optB86b-vdW run on Ti2AlN in P63/mmc, +0.5% biaxial strain in the (0001) plane finished: cell volume per atom = 13.2 Å³/atom
MS-B86bl run on AsIrO4 in I4_1md, no. 109 finished: cell volume per atom = 10.7 Å³/atom
r2SCAN meta-GGA run on In4SiO8 in C2/m finished: cell volume per atom = 13.0 Å³/atom
DFT (PBEsol) run on ZrTe (zirconium monotelluride) in P4/nmm, no. 129 finished: cell volume per atom = 23.8 Å³/atom [experimental value: ZrTe (P-6m2): volume = 23.68 Å³/atom (diffraction)]
r2SCAN meta-GGA run on Ag3BiO6Tl2 in C2/m, no. 12, (100) biaxial strain, ε = +1.6% finished: cell volume per atom = 17.1 Å³/atom
r2SCAN meta-GGA run on CaRhSn in P4/nmm, no. 129 finished: cell volume per atom = 23.2 Å³/atom
PET-MAD-S 1.6 (machine-learned potential) run on BrClSr in R-3m, no. 166, (11-20) biaxial strain, ε = +1% finished: cell volume per atom = 31.4 Å³/atom
HISS run on Ge2HfSb2Zr in P4mm, no. 99 finished: cell volume per atom = 20.6 Å³/atom
r2SCAN meta-GGA run on NbRh in P2/m, no. 10 finished: cell volume per atom = 15.7 Å³/atom [experimental value: NbRh (P4/mmm): volume = 15.38 Å³/atom (diffraction)]
HSE06 hybrid DFT run on MgCd4S5 in R3m finished: cell volume per atom = 24.9 Å³/atom
PET-OMat-S (machine-learned potential) run on Be4CdTe5 in I-4m2, no. 119, -1.6% strain applied along the [001] axis finished: cell volume per atom = 25.0 Å³/atom
optB88-vdW run on L12 InPt3, +2.25% strain applied along the [111] axis finished: cell volume per atom = 17.0 Å³/atom [experimental value: unstrained InPt3 (Pm-3m): volume = 15.86 Å³/atom (diffraction)]
DFT (PBEsol) run on CdMg4O5 in I-4m2 finished: cell volume per atom = 12.7 Å³/atom
r2SCAN+D3(BJ)-ATM run on HfSn8Ti3 in P422, no. 89 finished: cell volume per atom = 23.3 Å³/atom
r2SCAN meta-GGA run on CsCa2InCl6 in R3 finished: cell volume per atom = 31.1 Å³/atom
HSE06 hybrid DFT run on CdPb3Te4 in Pmmm, no. 47 finished: cell volume per atom = 32.9 Å³/atom
DFT (PBEsol) run on Hg3Se2Te in P3m1, no. 156 finished: cell volume per atom = 30.7 Å³/atom
r2SCAN meta-GGA run on MoW3 in Ama2, no. 40 finished: cell volume per atom = 16.1 Å³/atom
GAM run on Hg3S4Zn in I-42m, no. 121 finished: cell volume per atom = 26.0 Å³/atom
DFT (PBEsol) run on CSi3 in P-4m2, no. 115, (001) biaxial strain, ε = +0.8% finished: cell volume per atom = 14.7 Å³/atom
HSE06 hybrid DFT run on Al2PtTa in Cmmm, no. 65 finished: cell volume per atom = 15.4 Å³/atom
AM05 run on AlPt2W in P4/mmm, no. 123 finished: cell volume per atom = 14.6 Å³/atom
optB88-vdW run on LiCu3 in Pmm2 finished: cell volume per atom = 12.0 Å³/atom
optB88-vdW run on AsLaZr in P4/nmm, no. 129 finished: cell volume per atom = 25.1 Å³/atom